DFT results

Ba2PtCuBiSb [P-6m2, no. 187], superlattice, 1/1 stacking by PBEsol => density of states N(E) averaged over approximately EF ± 0.4 eV 0.470 states/eV per atom
CdSnSe [Cmme, no. 67] by HSE06 => theoretical VBM–CBM gap 0.0 eV
Ti6NiPt [F4132], 2 + 2 superlattice by v2-sregTM => density of states N(E) averaged over approximately EF ± 0.4 eV 1.298 states/eV per atom
CeCoSiH [P4/nmm, no. 129] by MACE-MPA-0 (machine-learned potential) => formation energy from the elements -0.7 eV atom⁻¹
Ba3PtPd8 [R-3m, no. 166] by r2SCAN+SOC (remark: doubtful: it includes the strain energy of another functional's geometry) => formation energy from the elements -0.5 eV atom⁻¹
Co2CuAl3 [Cmmm, no. 65] by EAM (force field) => V/N 13 Å^3/atom
MgMnMo2O8 [P2, no. 3], superlattice, 1/1 stacking by PBEsol => net spin moment 0.4 μ_B/atom
BaSi2 (barium disilicide) [P6/mmm, no. 191] by r2SCAN => unit-cell edge length a 4.114 Å, lattice parameter c 5.117 Å, crystallographic density Dx 4.285 g/cm^3, average nearest-neighbor distance ⟨dNN⟩ 2.747 Å, average bond length from Ba to its 12 closest atoms 3.491 Å [measured: a = 4.39, c = 4.83 Å (diffraction); BaSi2 (orthorhombic BaSi2 type, Pnma): density 3.68 g/cm³]